Calculated properties

* TiO₂ [P3₂21, no. 154], +2.4% biaxial strain in the (0001) plane: PBEsol (remark: doubtful) mh* (harmonic average over directions) 1.520 m_e; vs measured: unstrained TiO2 (anatase, I41/amd): hole mass = 0.8 m_e (298 K)
* GaB₃P₄ [P4̄3m, no. 215]: PET-OMat-S (machine-learned potential) V/N 13.8 Å^3/atom
* NbWSSe₃ [P3m1, no. 156]: rev-vdW-DF2 formation energy per atom -0.81 eV atom⁻¹
* Mg₄CdO₅ [Immm, no. 71]: SevenNet-l3i5+D3(BJ) (machine-learned potential) B0 155 GPa
* TaNbSe₅ [Cmcm, no. 63], at 1 GPa: PBE V/N 39.1 Å^3/atom
* In₂AsF [P4/nmm, no. 129]: PBE+D3 D(E) averaged from about 0.2 eV below to about 0.2 eV above EF 0.298 states/eV per atom
* In₂PAs [C2, no. 5]: PET-MAD-S 1.6 (machine-learned potential) B0 60 GPa
* GeSi₃ [P3m1, no. 156], +3% biaxial strain in the (0001) plane: PBEsol V/N 22.1 Å^3/atom
* ZrN [P-6m2]: PET-OMAD-S (machine-learned potential) B0 223 GPa; vs measured: ZrN (Fm-3m): bulk modulus = 216 GPa (single crystal, from measured single-crystal elastic constants)
* WMoSe₄ [P6̄m2, no. 187]: LDA V/N 19.6 Å^3/atom
* Li₂PbPSb [P4mm, no. 99]: PBEsol (remark: doubtful) D(E) averaged from about 0.2 eV below to about 0.2 eV above EF 0.364 states/eV per atom
* GaN [P63/mmc]: WC electron effective mass 0.20 m_e; vs measured: GaN (wurtzite, P63mc): electron mass = 0.2 m_e (at band edge)